With B3PW91, we obtain for Al1 Na1 P2 S6 in Fdd2 a calculated widest DOS gap near the Fermi level EF of 4.137 eV and a calculated highest occupied to lowest unoccupied eigenvalue gap of 4.137 eV.
Calculations on Mg1 Mo1 O6 Ra2 in Fm-3m with r²SCAN yield a calculated widest DOS gap near the Fermi level EF of 2.522 eV and a calculated highest occupied to lowest unoccupied eigenvalue gap of 2.522 eV.
With HSE, we obtain for a neutral O vacancy (next to 2 Be) in Cs2BeO2 in C2/m (30-atom cell) a calculated widest DOS gap near the Fermi level EF of 2.340 eV and a calculated highest occupied to lowest unoccupied eigenvalue gap of 1.600 eV.
Calculations on neutral antisite Al on the Y sublattice in Al2 N4 Sc1 Y1 in P2/m (32-atom cell) with r²SCAN yield a calculated widest DOS gap near the Fermi level EF of 1.408 eV and a calculated highest occupied to lowest unoccupied eigenvalue gap of 1.408 eV.
Calculations on a Ge-for-P substitution (next to 4 In) in Al1 As3 In4 P2 in Imm2 (1 in 6) with HSE yield a calculated widest DOS gap near the Fermi level EF of 0.843 eV and a calculated highest occupied to lowest unoccupied eigenvalue gap of 0.000 eV.
In the lab, InSe (P-6m2) shows a band gap of 1.31 eV (4 K, near-band-edge photoluminescence peak). With DD-r2SCANH, we obtain for epsilon-indium monoselenide in P-6m2 a calculated widest DOS gap near the Fermi level EF of 1.500 eV and a calculated highest occupied to lowest unoccupied eigenvalue gap of 1.500 eV.
Calculations on ordered Mg0.25Cd0.75S in P3m1 with LAK yield a calculated widest DOS gap near the Fermi level EF of 2.311 eV and a calculated highest occupied to lowest unoccupied eigenvalue gap of 2.311 eV.
With HSEsol, we obtain for In2 P2 Ra1 in P63/mmc a calculated widest DOS gap near the Fermi level EF of 0.359 eV and a calculated highest occupied to lowest unoccupied eigenvalue gap of 0.359 eV.
With GGA-PBEsol, we obtain for a Cl-for-C substitution in aluminum tetraoxycarbide (Al4CO4) in Cmc21 (1 in 4) a calculated widest DOS gap near the Fermi level EF of 1.413 eV and a calculated highest occupied to lowest unoccupied eigenvalue gap of 0.406 eV.
With HSE, we obtain for a Ga-for-Al substitution in Al1 As1 In1 Sb1 in R3m (1 in 7) a calculated widest DOS gap near the Fermi level EF of 0.698 eV and a calculated highest occupied to lowest unoccupied eigenvalue gap of 0.698 eV.
Experimentally, P2 Sr1 (P21/c) has a band gap of 1.3 eV (UV-vis spectroscopy). Calculations on P2 Sr1 in P21/c with DD-r2SCANH yield a calculated widest DOS gap near the Fermi level EF of 1.612 eV and a calculated highest occupied to lowest unoccupied eigenvalue gap of 1.612 eV.
With optB88-vdW, we obtain for Cs2TeI4 in I4/mmm a calculated widest DOS gap near the Fermi level EF of 1.470 eV and a calculated highest occupied to lowest unoccupied eigenvalue gap of 1.470 eV.
With HSE, we obtain for a neutral P self-interstitial in B1 Ca3 O3 P1 in P63/mmc (48-atom cell) a calculated widest DOS gap near the Fermi level EF of 1.598 eV, a calculated highest occupied to lowest unoccupied eigenvalue gap of 1.030 eV, a net spin magnetic moment per cell of 1 μB and a largest atomic spin magnetic moment of 0.170 μB.
Experimentally, undoped SiC (2H, P63mc) has a band gap of 3.33 eV (indirect). With DD-PBE0, we obtain for an Au-for-Si substitution in wurtzite silicon carbide (4.17% Au) a calculated widest DOS gap near the Fermi level EF of 1.494 eV, a calculated highest occupied to lowest unoccupied eigenvalue gap of 1.175 eV, a net spin magnetic moment per cell of 3 μB and a largest atomic spin magnetic moment of 0.594 μB.
Calculations on a neutral Al vacancy (next to 2 As and 2 Sb) in Al3 As2 Ga5 Sb6 in Pm (32-atom cell) with HSE yield a calculated widest DOS gap near the Fermi level EF of 0.216 eV and a calculated highest occupied to lowest unoccupied eigenvalue gap of 0.000 eV.
Calculations on a Na-for-Sr substitution in distrontium cerate (Sr2CeO4) in Pbam (1 in 8) with DD-r2SCANH yield a calculated widest DOS gap near the Fermi level EF of 3.809 eV, a net spin magnetic moment per cell of 1 μB and a largest atomic spin magnetic moment of 0.205 μB.
Measurements on undoped N1 O2 Sr1 Ta1 (I4/mcm) find an optical gap of 2.1 eV (powder, diffuse reflectance onset). With r²SCAN, we obtain for a Ba-for-Sr substitution in N1 O2 Sr1 Ta1 in I4cm (1 in 8) a calculated widest DOS gap near the Fermi level EF of 1.874 eV and a calculated highest occupied to lowest unoccupied eigenvalue gap of 1.874 eV.
Calculations on a S-for-As substitution (site 4 of 4) in Al4 As4 Ga1 P1 in P1 (1 in 12) with LDA yield a calculated widest DOS gap near the Fermi level EF of 1.324 eV and a calculated highest occupied to lowest unoccupied eigenvalue gap of 0.000 eV.
With r2SCAN+D3(BJ)-ATM, we obtain for a neutral Cs interstitial in Cs3H2F in P-3m1 (24-atom cell) a calculated widest DOS gap near the Fermi level EF of 3.139 eV and a calculated highest occupied to lowest unoccupied eigenvalue gap of 0.000 eV.
Calculations on neutral antisite Sb on the Co sublattice (7-fold site) in Co5 Nb4 Sb5 in I-4 (28-atom cell) with TM (remark: doubtful: the moment doesn't fit the electron count, so bands are partly filled on this k-mesh) yield a calculated widest DOS gap near the Fermi level EF of 0.237 eV and a calculated highest occupied to lowest unoccupied eigenvalue gap of 0.000 eV.
With B1WC, we obtain for a neutral Te vacancy (site 2 of 4) in RbSc5Te8 in C2/m (28-atom cell) (remark: doubtful: the moment doesn't fit the electron count, so bands are partly filled on this k-mesh) a calculated widest DOS gap near the Fermi level EF of 0.869 eV, a calculated highest occupied to lowest unoccupied eigenvalue gap of 0.000 eV, a net spin magnetic moment per cell of 1.001 μB and a largest atomic spin magnetic moment of 0.126 μB.
Calculations on a two-dimensional structure of Bi1 Sb1 Se1 Te2 with HSE12s yield a calculated widest DOS gap near the Fermi level EF of 1.142 eV and a calculated highest occupied to lowest unoccupied eigenvalue gap of 1.142 eV.
As measured, undoped Mg2PN3 (Cmc21) has a band gap of 5.0 eV (powder, diffuse reflectance). With RS-DDH, we obtain for Mn substituting for Mg in Mg2PN3 in Cmc21 (1 in 16) a calculated widest DOS gap near the Fermi level EF of 5.132 eV, a calculated highest occupied to lowest unoccupied eigenvalue gap of 5.132 eV, a net spin magnetic moment per cell of 5 μB and a largest atomic spin magnetic moment of 4.223 μB.
In experiments on CdGa2O4 (Fd-3m), the band gap is 3.5 eV (powder, diffuse reflectance). With rSCAN, we obtain for cadmium gallate (CdGa2O4) in P-42m a calculated widest DOS gap near the Fermi level EF of 2.031 eV and a calculated highest occupied to lowest unoccupied eigenvalue gap of 2.031 eV.